Computed values

formula, space group, case, theory, remark, result, observed
Ni3Sb, Pm-3m, -, HSE, without LO-TO splitting, highest zone-center phonon frequency 254 cm-1, -
Ru5Cu3, P-6m2, -, WC, -, density of states within about 0.2 eV of the Fermi level 0.716 states/eV per atom, -
Nb2Mo3, R-3m, at a pressure of 2 GPa, r²SCAN, -, density of states within about 0.2 eV of the Fermi level 0.533 states/eV per atom, -
Li4Si2SeS5, P1, -, GGA-PBEsol, -, volume 19.7 Å³/atom, -
CsRbS, P42/mmc, -, GGA-PBEsol, -, volume 40.6 Å³/atom, -
BaSrCu2Ga2, P-3m1, -, r2SCAN+SOC, -, volume 25.3 Å³/atom, -
AcAgOSe, P4/nmm, +1% equibiaxial strain in (110), GGA-PBEsol, doubtful, static dielectric constant 20.6, -
smithsonite (zinc carbonate), R-3c, at a pressure of 4.5 GPa, GGA-PBEsol, -, volume 9.0 Å³/atom, ZnCO3 (R-3c) at ambient pressure: volume = 9.39 Å³/atom (diffraction)
ordered SrMgSi0.5Ge0.5, P4mm, -, GGA-PBEsol, -, lowest optical phonon at the zone centre (negative if imaginary) 95.82 cm⁻¹, -
Ga3Al2P3As2, R3m, -, r²SCAN, -, formation energy -0.57 eV/atom, -
SrPt4Ag, F-43m, -, r2SCAN+SOC, -, formation energy -0.51 eV/atom, -
CaMgK2I6, Pm, lattice fixed to that of CaMgTl2I6, HISS, -, calculated band gap 4.37 eV, -
LaScNi2Sn2, P-3m1, at a pressure of 3 GPa, r²SCAN, -, density of states within about 0.2 eV of the Fermi level 0.410 states/eV per atom, -
Au2Al3, P-3m1, -, r2SCAN-L, -, density of states within about 0.2 eV of the Fermi level 0.284 states/eV per atom, -
AgSn2Br5, C2/c, -, LDA, doubtful, hole mass (harmonic mean over directions) 1.580 m_e, -
HfScAu8Zn2, P-1, -, PET-OMat-S (machine-learned potential), -, volume 17.9 Å³/atom, -